{"formula": "Cd2Zn4S5Te", "sg": "P3, trigonal", "case": "-4.5% biaxial strain in the (0001) plane", "xc": "GW (G0W0 from HSE06)", "calculated smallest direct gap [eV]": 2.924}
{"formula": "keatite (silicon(IV) oxide)", "case": "+1.5% uniaxial strain along [001]", "xc": "PBEsol", "calculated smallest direct gap [eV]": 5.608, "experimental value": "unstrained SiO2 (P42/mnm): optical gap = 8.75 eV (single crystal, 290 K, optical absorption threshold)"}
{"formula": "Cd2HgSnTe4", "sg": "P1, triclinic", "xc": "SCAN+rVV10", "calculated smallest direct gap [eV]": 0.916}
{"formula": "scheelite-type barium tungsten oxide", "case": "+1% biaxial strain in the (100) plane", "xc": "HSE06", "calculated smallest direct gap [eV]": 6.368, "energy relative to the unstrained cell [meV/atom]": 0.624, "mean in-plane stress, positive in tension [GPa]": 0.765}
{"formula": "PbZrO3", "sg": "P21/m", "case": "-1.2% uniaxial strain along [010]", "xc": "HSE06", "calculated smallest direct gap [eV]": 4.148, "energy relative to the unstrained cell [meV/atom]": 1.111, "uniaxial stress, positive in tension [GPa]": -1.706}
{"formula": "Mg2PbZnTe4", "sg": "Pm, monoclinic", "case": "+1.5% uniaxial strain along [100], other dimensions held", "xc": "GW (G0W0 from PBEsol)", "calculated smallest direct gap [eV]": 2.038, "median energy of the optical transitions [eV]": 4.770}
{"formula": "C6H11Cl3O2", "sg": "P21/c, monoclinic", "case": "at 1 GPa", "xc": "LDA", "calculated smallest direct gap [eV]": 5.493}
{"formula": "Ga3Al4As4Sb3", "sg": "R3m", "xc": "r2SCAN", "calculated smallest direct gap [eV]": 0.900}
{"formula": "In4Ga2P5As", "sg": "P3m1, trigonal", "case": "+4.5% uniaxial strain along [1-100], other dimensions held", "xc": "r2SCANh", "calculated smallest direct gap [eV]": 0.710}
{"formula": "YAuO2", "sg": "P63/mmc", "case": "+1% biaxial strain in the (0001) plane", "xc": "PBEsol", "calculated smallest direct gap [eV]": 2.635}
{"formula": "PbMg2Se2Te", "sg": "Immm, orthorhombic", "case": "+0.75% uniaxial strain along [001]", "xc": "B3PW91", "calculated smallest direct gap [eV]": 2.189}
{"formula": "Pb2Li2STeF2", "sg": "P4mm", "xc": "HSE06", "calculated smallest direct gap [eV]": 2.034, "median energy of the optical transitions [eV]": 5.430}
{"formula": "Ba2SrTa2O8", "sg": "R-3m, rhombohedral", "case": "on the lattice of Ba2SrV2O8", "xc": "HSE06", "calculated smallest direct gap [eV]": 6.215, "hole mass (harmonic mean over directions) [m_e]": 2.330}
{"formula": "C4H8N2O2Te", "sg": "P-1, triclinic", "xc": "GW (G0W0 from r2SCAN)", "calculated smallest direct gap [eV]": 4.589}
{"formula": "AgNCO", "sg": "Cmcm, orthorhombic", "xc": "HSE06", "calculated smallest direct gap [eV]": 3.470}
{"formula": "Si3Ge2Sn", "sg": "I-4m2, tetragonal", "xc": "r2SCAN", "calculated smallest direct gap [eV]": 0.411}
{"formula": "HfTi2Pt4Sb4", "sg": "Ama2, orthorhombic", "xc": "HSE12", "calculated smallest direct gap [eV]": 1.555}
{"formula": "AgAuZnSiS4", "sg": "I-4", "case": "+1% biaxial strain in the (001) plane", "xc": "B1WC", "calculated smallest direct gap [eV]": 1.825}
{"formula": "Ba3Sn2O7", "sg": "Cmmm", "case": "-1.6% biaxial strain in the (100) plane", "xc": "PBEsol", "calculated smallest direct gap [eV]": 1.999}
{"formula": "Sn3Si2GeN8", "sg": "Cm", "case": "at 10 GPa", "xc": "HSE06", "calculated smallest direct gap [eV]": 2.698, "hole mass (harmonic mean over directions) [m_e]": 0.685}
{"formula": "ordered Sn0.75Ge0.25O2", "sg": "Pmmm, orthorhombic", "xc": "LDA", "calculated smallest direct gap [eV]": 0.558}
{"formula": "AlAsO4 (aluminum orthoarsenate)", "sg": "C2221, orthorhombic", "case": "-1% biaxial strain in the (001) plane", "xc": "GLLB-SC", "calculated smallest direct gap [eV]": 7.725}
{"formula": "ordered Sn0.2Ge0.8Te", "sg": "Cm, monoclinic", "case": "+2% uniaxial strain along [100]", "xc": "PBE0@PBE", "calculated smallest direct gap [eV]": 1.076}
{"formula": "PtSi2O4", "sg": "P21/c, monoclinic", "xc": "HSE06", "calculated smallest direct gap [eV]": 2.188, "median energy of the optical transitions [eV]": 8.480}
{"formula": "Cs2SnBr4I2", "sg": "I4/mmm", "case": "on the lattice of Cs2SnCl4I2", "xc": "PBEsol", "calculated smallest direct gap [eV]": 0.350, "experimental value": "Cs2SnBr4I2 (alloy, Fm-3m): band gap = 1.63 eV (film, from diffuse reflectance spectra)"}
{"formula": "Al8PAs5Sb2", "sg": "R3m", "case": "+1% biaxial strain in the (11-20) plane", "xc": "HSE06", "calculated smallest direct gap [eV]": 1.368, "energy relative to the unstrained cell [meV/atom]": 2.068, "mean in-plane stress, positive in tension [GPa]": 1.487}
{"formula": "ZnN3", "sg": "P21/c, monoclinic", "xc": "v2-sregTM", "calculated smallest direct gap [eV]": 1.808}
{"formula": "C4H5N3Se", "sg": "P-1, triclinic", "xc": "GLLB-SC", "calculated smallest direct gap [eV]": 5.326}
{"formula": "LaCuOSe (lanthanum copper oxyselenide)", "sg": "P4/nmm, tetragonal", "xc": "DD-r2SCANH", "calculated smallest direct gap [eV]": 2.913, "experimental value": "band gap = 2.8 eV (powder, diffuse reflectance absorption edge)"}
{"formula": "C4H8N10S8", "sg": "P-1, triclinic", "xc": "rVV10", "calculated smallest direct gap [eV]": 1.037}
{"formula": "PbCd2SSe2", "sg": "P3m1, trigonal", "xc": "mBEEF", "calculated smallest direct gap [eV]": 1.338}
{"formula": "AlB3N4", "sg": "Amm2, orthorhombic", "xc": "HSE06", "calculated smallest direct gap [eV]": 7.044, "hole mass (harmonic mean over directions) [m_e]": 1.197}